Compound; Space group; System; experiment; Functional; Remark; Result
wurtzite-derived Zn2PN3; -; -; -; DFT (PBEsol); -; formation energy from the elements -0.5 eV atom⁻¹
C11b MoSi2; -; -; formation enthalpy = -132 kJ/mol (298 K, Knudsen effusion); optB86b-vdW; -; formation energy from the elements -0.5 eV atom⁻¹
L12 NbRh3; -; -; -; PBE+D3; -; "rigidity modulus μ of the isotropic aggregate 164 GPa; E_iso 411 GPa; ν (polycrystalline) 0.251; c11 436 GPa; c12 194 GPa; c13 194 GPa"
ordered Ba0.9Sr0.1TiO3; P4; -; -; HSE06+D3; of the electrons alone, at long wavelengths; "real part of the refractive index 2.27; linear birefringence 0.0701"
NaLuS2; R-3m; on the r2SCAN structure; -; DD-RSH-CAM with spin-orbit coupling; -; calculated E_g (direct) 5.02 eV
CdP4; P2_1/c; on the r2SCAN structure; band gap = 0.91 eV; r2SCANh; -; calculated E_g (direct) 1.25 eV
Tl2CeP2S7; P2_1/c; -; -; rev-vdW-DF2; -; formation energy from the elements -0.8 eV atom⁻¹
β-FeSe; P4/nmm; -; -; r2SCAN+D4; -; calculated bandgap energy 0.7 eV
NaSmP2S6; P2_1/c; -; -; HSEsol; 4f levels left out; calculated E_g (direct) 3.85 eV
rhodochrosite (MnCO3); -; -; -; DFT (r2SCAN); -; energy of cohesion 5.60 eV atom⁻¹
β-PdH; -; -; -; HSE06+D3; -; "c33 260 GPa; c44 80.9 GPa; c66 80.9 GPa"
LaRh; Cmcm; -; -; LAK; -; average volume per atom 25 Å³/atom
rhombohedral PrAlO3; -; -; -; vdW-DF3-opt2; -; "rigidity modulus μ of the isotropic aggregate 118 GPa; E_iso 295 GPa; ν (polycrystalline) 0.250; c11 355 GPa; c12 134 GPa; c13 96.8 GPa"
γ-Ag2WO4; -; -; -; r2SCAN0; -; average volume per atom 15 Å³/atom
scacchite (MnCl2); R-3m; -; -; optB86b-vdW; -; average volume per atom 22 Å³/atom
scheelite-type PbMoO4; -; -; volume = 14.90 Å³/atom (diffraction); rVV10; -; average volume per atom 15 Å³/atom